{"compound": "Sn2InSbSe5", "space_group": "Cmc21", "method": "rVV10", "m_h* (harmonic average over directions) [mₑ]": 0.401}
{"compound": "AgPt2Se4", "space_group": "I41/amd", "system": "N replacing Se, substitution level 1/16", "method": "PBEsol", "electronic DOS in a window of about ±0.4 eV centered on the Fermi energy [states/eV per atom]": 0.397}
{"compound": "GaIrCaSrO6", "space_group": "Cm", "method": "PBEsol", "mean atomic volume [Å3/atom]": 11.6}
{"compound": "La2Y3Bi4Sb", "space_group": "Imm2", "method": "vdW-DF-C09", "electronic DOS in a window of about ±0.4 eV centered on the Fermi energy [states/eV per atom]": 0.192}
{"compound": "SnLa2O5", "space_group": "Pbam", "system": "(100) face, d_slab = 9.8 Å", "method": "HISS", "computed bandgap [eV]": 4.44}
{"compound": "Pt8Sc2As", "space_group": "P4/mmm", "system": "neutral Pt vacancy (site 2 of 3), relative to the pure elements, supercell of 33 atoms", "method": "BEEF-vdW", "remark": "doubtful: it includes the strain energy of another functional's geometry", "defect formation energy [eV]": 1.69}
{"compound": "Pd5YMg2", "space_group": "I4/mmm", "system": "Pb replacing Mg, substitution level 1/8", "method": "r2SCAN+rVV10", "remark": "doubtful: it includes the strain energy of another functional's geometry", "substitution energy [eV]": 0.86}
{"compound": "Cu4Ag4PtRu5", "space_group": "P-1", "method": "HSE06", "computed bandgap [eV]": 0.00}
{"compound": "In2Pt", "space_group": "Fm-3m", "system": "Sb replacing Pt, substitution level 1/8", "method": "r2SCAN", "substitution energy [eV]": 1.53}
{"compound": "Hf2SSe3", "space_group": "Pmn21", "system": "2D slab, 1-layer slab", "method": "HSE06+D3", "computed smallest direct gap [eV]": 1.443, "m_h* (harmonic average over directions) [mₑ]": 0.204, "observed": "bulk Hf2SSe3 (alloy, P-3m1): band gap = 1.35 eV (300 K, optical absorption edge)"}
{"compound": "Ag2MgSiTe2S2", "space_group": "C2", "method": "optB88-vdW", "mean atomic volume [Å3/atom]": 26.4}
{"compound": "NiCoSi", "space_group": "Pnma", "system": "(001) face, d_slab = 10.5 Å", "method": "HSE06", "electronic DOS in a window of about ±0.2 eV centered on the Fermi energy [states/eV per atom]": 0.436}
{"compound": "OsSr2H6", "space_group": "Fm-3m", "system": "(110) face, d_slab = 10.7 Å", "method": "r2SCAN", "surface energy γ [J/m²]": 0.80}
{"compound": "Sc2Pt9Zn", "space_group": "P4/mmm", "system": "neutral Sc vacancy, 24-atom cell", "method": "HSE06", "electronic DOS in a window of about ±0.4 eV centered on the Fermi energy [states/eV per atom]": 0.640}
{"compound": "SnGeIn4Te8", "space_group": "C2/m", "system": "sheet, 1 layer", "method": "rVV10", "formation energy per atom [eV/atom]": -0.16}
{"compound": "HgZn3Te4", "space_group": "Pmm2", "system": "Br substituting for Te (next to 2 Hg and 2 Zn), 1 in 16", "method": "PET-OMAD-S (machine-learned potential)", "substitution energy [eV]": -0.37}